HfZrSi (Ima2, orthorhombic)
functional: LDA
remark: doubtful: it includes the strain energy of another functional's geometry
E<sub>form</sub>: -0.8 eV atom⁻¹

GeSi2N4 (Fd-3m)
functional: HSE06
calculated bandgap energy: 4.7 eV

Pb<sub>4</sub>SnSe<sub>2</sub>Te<sub>3</sub> (R3m, rhombohedral)
functional: PBEsol
unit cell dimension a: 4.437 Å
unit-cell parameter c: 54.32 Å
D<sub>calc</sub>: 8.007 g/cm^3
average nearest-neighbor distance: 3.112 Å

Ba<sub>2</sub>PdSe (R-3m, rhombohedral)
functional: PBEsol
calculated bandgap energy: 0.8 eV

GeSi<sub>5</sub>C<sub>6</sub> (P31m, trigonal), at the lattice parameters of SnSi<sub>5</sub>C<sub>6</sub>
functional: r2SCAN
calculated bandgap energy: 2.8 eV

TiTaAl<sub>2</sub> (Cmmm, orthorhombic)
functional: r2SCAN
D(E) averaged from about 0.2 eV below to about 0.2 eV above E<sub>F</sub>: 0.570 states/eV per atom
Fermi-surface average of v<sub>F</sub>: 4.681 10⁵ m/s
arithmetic mean of the Voigt and Reuss shear moduli: 79.00 GPa
Young's modulus (Voigt–Reuss–Hill average): 200.7 GPa
ν<sub>VRH</sub>: 0.270
longitudinal wave velocity of the polycrystalline aggregate: 5.896 km/s

ZrO (P-62m, hexagonal), at the lattice parameters of TiO
functional: r2SCAN
ρλ along the c-axis: 75.00 10⁻¹⁶ Ω m²

Nb<sub>2</sub>TiSnS<sub>8</sub> (P-1, triclinic), +3% uniaxial strain parallel to [001]
functional: r2SCAN+D3(BJ)
remark: without LO-TO splitting
maximum zone-center phonon frequency (no LO-TO splitting): 339 cm⁻¹

Sn<sub>2</sub>As<sub>2</sub>Te<sub>5</sub> (P-3m1, trigonal), biaxial ε<sub>∥</sub> = +2%, (0001) plane
functional: revPBE0
remark: doubtful
calculated bandgap energy: 0.7 eV

LiTiPtAl (F-43m, cubic)
functional: PET-OMat-S (machine-learned potential)
arithmetic mean of the Voigt and Reuss shear moduli: 78.69 GPa
Young's modulus (Voigt–Reuss–Hill average): 197.6 GPa
elastic stiffness c11: 199.4 GPa
elastic stiffness c12: 102.1 GPa
elastic stiffness c44: 108.7 GPa
ν<sub>VRH</sub>: 0.255

Cd<sub>6</sub>ZrO<sub>8</sub> (Fm-3m, cubic)
functional: r2SCAN
remark: doubtful
static relative permittivity: 16

CaAgSCl (R-3m, rhombohedral), at the lattice parameters of CaAgSeCl
functional: HSE06+D3
calculated bandgap energy: 2.9 eV

InSc<sub>2</sub>Zr (P4/mmm, tetragonal)
functional: PET-MAD-S 1.6 (machine-learned potential)
elastic stiffness c44: 62.06 GPa
ν<sub>VRH</sub>: 0.288
longitudinal wave velocity of the polycrystalline aggregate: 4.414 km/s
isotropic aggregate V<sub>S</sub>: 2.410 km/s
θ<sub>D</sub> from the mean sound velocity: 281.1 K

Sc<sub>2</sub>ZrPdCu<sub>2</sub>Al<sub>3</sub> (Amm2, orthorhombic)
functional: PBEsol
remark: without LO-TO splitting
maximum zone-center phonon frequency (no LO-TO splitting): 328 cm⁻¹

V2Cu (Fmmm)
functional: HSE06
E<sub>form</sub>: 0.0 eV atom⁻¹

BeSe (P4<sub>2</sub>/mnm, tetragonal)
functional: r2SCAN
mean atomic volume: 18 Å3/atom

AgMn<sub>2</sub>TlTe<sub>4</sub> (I-42m, tetragonal)
functional: HISS
mean atomic volume: 34 Å3/atom

H<sub>4</sub>MgCdO<sub>4</sub> (P1, triclinic)
functional: r2SCAN
E<sub>form</sub>: -1.5 eV atom⁻¹

NbCuAl (P4/nmm, tetragonal)
functional: PBEsol
ab-plane ρ × λ: 9.085 10⁻¹⁶ Ω m²
ρλ along the c-axis: 22.67 10⁻¹⁶ Ω m²
ν<sub>VRH</sub>: 0.341
longitudinal wave velocity of the polycrystalline aggregate: 5.510 km/s
isotropic aggregate V<sub>S</sub>: 2.704 km/s
θ<sub>D</sub> from the mean sound velocity: 365.9 K

Ni<sub>3</sub>Sn (I4/mmm, tetragonal)
functional: r2SCAN+rVV10
mean atomic volume: 12 Å3/atom
expt.: Ni3Sn (Fm-3m): volume 13.37 Å³/atom (diffraction)

TiNb<sub>2</sub>Mo<sub>3</sub> (Amm2, orthorhombic)
functional: PET-MAD-S 1.6 (machine-learned potential)
E<sub>form</sub>: -0.1 eV atom⁻¹

CrGa<sub>2</sub>S<sub>4</sub> (P-3m1, trigonal), biaxial ε<sub>∥</sub> = -0.75%, (0001) plane
functional: r2SCAN+rVV10
unit cell dimension a: 3.639 Å
unit-cell parameter c: 12.20 Å
D<sub>calc</sub>: 3.793 g/cm^3
average nearest-neighbor distance: 2.293 Å
d<sub>min</sub>(Cr–first shell): 2.470 Å
distance from Cr to its farthest first-shell neighbor: 2.470 Å
expt.: unstrained CrGa2S4 (spinel, Fd-3m): density 4.31 g/cm³ (X-ray density)

GdSbO4 (P2/c)
functional: PBEsol+SOC
average electron effective mass: 0.39 m_e

Sb<sub>2</sub>O<sub>5</sub> (Fdd2, orthorhombic), biaxial ε<sub>∥</sub> = -1%, (001) plane
functional: CAM-B3LYP+SOC
calculated minimum direct energy gap: 5.943 eV